DFT results

Compound; Symmetry; Case; measured; Method; Remark; Result
hexagonal TaVN2; P-6m2; -2% biaxial strain in the (0001) plane; -; DFT (LDA); -; density of states within about 0.2 eV of the Fermi energy 0.080 states/eV per atom
SnGeO4; I-4m2; +1.2% uniaxial strain along [001]; -; DFT-r2SCAN; -; calculated energy gap 1.93 eV
monoclinic PbGe3; C2/m; -; -; DFT-PBE; -; elastic Debye temperature θD 215.7 K
ZrSnS4; -; sheet, +2% uniaxial strain in its plane, at right angles to a shortest lattice vector, other dimensions held; -; DFT-HSE06; -; EA 6.15 eV
SiSSe; -; two-dimensional structure; -; HSEsol; doubtful; EA 5.18 eV
tetragonal YCu4Al8; I4/mmm; -; -; DFT-PBE; -; density of states within about 0.4 eV of the Fermi energy 0.278 states/eV per atom
BaPbZr2O6; Amm2; -; -; DFT-PBE; doubtful; harmonic mean of the directional hole effective masses 1.684 m_0
Co; Fm-3m; -; "Young's modulus = 199.7 GPa (β (fcc), 298 K), C11 = 225 GPa (298 K); Co (P63/mmc): shear modulus = 80 GPa (298 K)"; DFT-PBE; -; "density of states at the Fermi level 1.243 states/eV per atom; avg. Fermi velocity vF 3.646 10⁵ m/s; spin polarisation in the vicinity of the Fermi level -75.47 %; Voigt–Reuss–Hill shear modulus 101.5 GPa; isotropic Young's modulus in the Voigt–Reuss–Hill (VRH) scheme 263.0 GPa; c11 292.7 GPa"
NiAg2Cu4; I4mm; -; -; PET-OMat-S (machine-learned potential); -; formation energy 0.06 eV/atom
tetragonal SI2; P4_2/mnm; -; -; DFT (LDA); -; average electron effective mass 0.34 m_0
orthorhombic Pb4SSeTe2; Pmm2; -; -; SCAN; doubtful: it includes the strain energy of another functional's geometry; formation energy -0.45 eV/atom
low cristobalite (SiO2); -; +2.4% biaxial strain in the (001) plane; unstrained SiO2 (P42/mnm): optical gap = 8.75 eV (single crystal, 290 K, optical absorption threshold); HSE06@PBE; -; calculated Eg^dir 7.202 eV